First-principles data

Compound; Symmetry; System; Functional; Remark; Result; measured
Magnéli phase O13Ti7; -; -; r²SCAN; -; volume 10.5 Å³/atom; volume = 10.52 Å³/atom (diffraction)
hexagonal Ag5Sr; P6/mmm; (11-20) surface; r²SCAN; -; surface energy 0.86 J/m2; -
tetragonal BaN2Ti; P4/nmm; -; HSE; -; "calculated least direct gap 2.02 eV; calculated band gap with spin-orbit coupling 1.79 eV; density 5.60 g/cm³; energy above competing phases -123 meV/atom"; -
rhombohedral CaNiO2; R-3m; -; r2SCAN+U; -; bulk modulus 155 GPa; -
monoclinic HgS3Zn2; Cc; -; r2SCAN+rVV10; -; "shear modulus 26 GPa; Young's modulus 71 GPa"; -
orthorhombic GeNV3; Cmcm; -; r²SCAN; -; "surface energy of the lowest termination of the easiest face at the N-rich limit 1.40 J/m²; work function of the lowest termination of the easiest face at the N-rich limit 4.21 eV"; -
C6N4; P21/c; (11-2) surface; r2SCAN+rVV10; -; surface energy 0.17 J/m2; -
Co2GeO4; Fd-3m; -; r2SCAN+U; -; net magnetic moment 0.00 μB/atom; -
hexagonal CoIr; P-6m2; -; r2SCAN, from the Fermi surface; -; mean plasma frequency 6.29 eV; -
monoclinic C7Y4; P2_1/c; -; r2SCAN+rVV10; -; "surface energy of the lowest termination of the easiest face 1.11 J/m²; work function of the lowest termination of the easiest face 3.42 eV"; -
hexagonal InIrTb; P-62m; -; r2SCAN+rVV10; 4f moments left out; net magnetic moment 0.00 μB/atom; -
Ti4ZnGa11; P4mm; -; r²SCAN; -; adsorption energy of H less that of S by r2SCAN 1.70 eV; -
Ni3IrGe4; Pm; (001) surface, no spin; r²SCAN; -; surface energy 1.62 J/m2; -
forsterite (Mg2O4Si); Pnma; (100) surface; HSE06, as a correction to r2SCAN; -; "ionisation energy by HSE06 6.67 eV; electron affinity by HSE06 -0.03 eV"; -
NiGe(BO3)2; R-3; -; r²SCAN; -; formation energy -2.08 eV/atom; -
Mg4CdSe5; P3m1; -; r2SCAN+rVV10; -; "shear modulus 16 GPa; Young's modulus 44 GPa"; -